formula & symmetry & case & theory & remark & result & experiment \\
\hline
MgZnO$_2$ & P3m1 & indium substitutional on zinc (site 1 of 2), 1 out of 8 & PET-OMat-S (machine-learned potential) & - & substitution energy E$_{sub}$ 1.1 eV & - \\
NiCo$_2$S$_4$ & I4$_1$/amd & antimony substitutional on nickel, 1 out of 4 & PBEsol & - & unit cell dimension a 6.619 Å; unit-cell parameter c 9.386 Å; average nearest-neighbor distance at the 4-coordinate dopant site 2.464 Å; relative change in volume per atom 5.819 % & - \\
Ca4MgPb3Ge4 & P-43m & - & SevenNet-l3i5 (machine-learned potential) & doubtful: the cell and its end members may not have kept one structure & alloy formation enthalpy from the F$\bar{4}$3m parent compounds CaMgGe and CaPbGe -5.084 meV per atom & - \\
SnCd$_2$F$_6$ (100) & I4/mmm & 7.9 Å slab & HSE06@PBE & - & theoretical VBM–CBM gap 2.5 eV & - \\
HfZrSe2Te2 & Pm & sheet, 1 layer & PBE & - & WF 4.8 eV & - \\
Ni3Fe & I4/mmm & - & PBEsol & - & formation energy per atom -0.1 eV atom⁻¹ & - \\
CdPd$_7$Si$_4$ & P1 & near pair & PBE & doubtful: it includes the strain energy of another functional's geometry & energy of the pair relative to the two isolated defects -0.761 eV & - \\
CsRbH$_2$ & P4/mmm & - & PBEsol & - & static relative permittivity 11 & - \\
orthorhombic NiGe & - & - & PBEsol & - & unit cell dimension a 5.320 Å; b-axis lattice constant 3.430 Å; unit-cell parameter c 5.733 Å; theoretical density 8.339 g cm⁻³; average nearest-neighbor distance 2.321 Å; smallest interatomic separation 2.321 Å & a = 5.381, b = 3.428, c = 5.811 Å (on the paper's own axes) \\
LaSbTe (100) & P4/nmm & 4.4 Å slab & PBE & doubtful: it includes the strain energy of another functional's geometry & specific surface energy 0.5 J/m² & - \\
2H-BaCoO3 & P63/mmc & - & LDA & - & magnetic moment per atom 0.2 μB per atom & - \\
rutile TiO$_2$ (110) & - & 9.7 Å slab & PBEsol & - & specific surface energy 0.9 J/m² & TiO2 (rutile, P42/mnm): mean surface energy 2.2 J/m² (surface enthalpy) \\
InGaO$_3$ & R$\bar{3}$ & neutral oxygen vacancy, 40-atom supercell, elemental reference states & r2SCAN & - & E$_f$ 4.4 eV & - \\
ZrHfCN & R3m & tungsten substitutional on zirconium, dopant: W, 25% & PBE & - & average DOS within approximately ±0.4 eV of the Fermi level 0.276 states/eV per atom & - \\
HfTi$_2$VO$_8$ & Pm & - & rSCAN & - & theoretical widest band gap in the vicinity of the Fermi level 2.472 eV; theoretical energy of the lowest unoccupied state relative to the highest occupied state 0.814 eV & - \\
AuCuSn$_2$ & Imm2 & - & PET-OMat-S (machine-learned potential) & without LO-TO splitting & maximum zone-center phonon frequency (no LO-TO splitting) 213 cm-1 & - \\
Be$_2$ZnCdSe$_3$Te & Pmm2 & - & PBE & - & incompressibility 57 GPa & - \\
MgCdHg$_3$S$_5$ & Imm2 & silver substitutional on mercury (site 3 of 3), dopant: Ag, 16.7% & HSE06 & - & theoretical widest band gap in the vicinity of the Fermi level 1.199 eV; theoretical energy of the lowest unoccupied state relative to the highest occupied state 0.000 eV & - \\
alpha-Ga2O3 & R-3c & (0001) surface, 6.7 Å film & RPBE+D3 & - & theoretical VBM–CBM gap 3.2 eV & bulk Ga2O3 (α, corundum, R-3c): band gap 5.1 eV \\
ZrTi$_4$N$_5$ & I4/mmm & - & PET-MAD-S 1.6 (machine-learned potential) & - & cell volume per atom 10 Å^3/atom & - \\
HfTi$_3$ (100) & Imm2 & 9.0 Å slab & PBEsol & - & WF 3.3 eV & - \\
Cs$_2$Tl$_2$Cl$_3$F$_3$ & R3m & neutral chlorine vacancy, 30-atom supercell, elemental reference states & r2SCAN & doubtful: it includes the strain energy of another functional's geometry & E$_f$ 2.1 eV & - \\
HfO2 & P42/nmc & (100) surface, 3.6 Å film & PBEsol & - & specific surface energy 1.0 J/m² & - \\
CsSr$_2$AsCl$_2$ & P$\bar{6}$m2 & neutral antisite strontium on the cesium sublattice, supercell of 24 atoms & PBE & - & theoretical widest band gap in the vicinity of the Fermi level 0.594 eV; theoretical energy of the lowest unoccupied state relative to the highest occupied state 0.000 eV & - \\
BaZrS3 & P3m1 & (11-20) surface, 4.5 Å film & PBEsol & - & electron affinity (EA) 2.8 eV & - \\
TiSiC2 & P63mc & neutral H interstitial, 32-atom cell & HSE06 & doubtful & net μ$_{spin}$ per cell 0.500 μB; largest on-site spin moment 0.059 μB & - \\
SnSi$_2$GeO$_8$ & C2 & - & PBE+D3 & doubtful: it includes the strain energy of another functional's geometry & formation energy per atom -2.1 eV atom⁻¹ & - \\
fluorite-type Al$_2$Cu & Fm$\bar{3}$m & neutral antisite aluminum on the copper sublattice, supercell of 24 atoms & PBEsol & - & average outward relaxation of the first-neighbor shell around the defect 0.126 Å; maximum atomic displacement in the host lattice 0.126 Å & - \\
MgCdZn2O4 & P1 & neutral Zn vacancy (site 1 of 2), 32-atom cell, from the pure elements & PBEsol & - & E$_f$ 5.9 eV & - \\
ilmenite NaSbO$_3$ (11$\bar{2}$0) & R$\bar{3}$ & 8.0 Å slab & HSE06 & - & theoretical VBM–CBM gap 3.6 eV & bulk NaSbO3 (ilmenite, R-3): band gap 3.6 eV \\
TiMoSi$_4$ (110) & F222 & 4.0 Å slab & PBEsol & - & average DOS within approximately ±0.2 eV of the Fermi level 0.610 states/eV per atom & - \\
CoPt$_2$Ni (110) & Pmmm & 6.4 Å slab & BLYP & - & WF 4.7 eV & - \\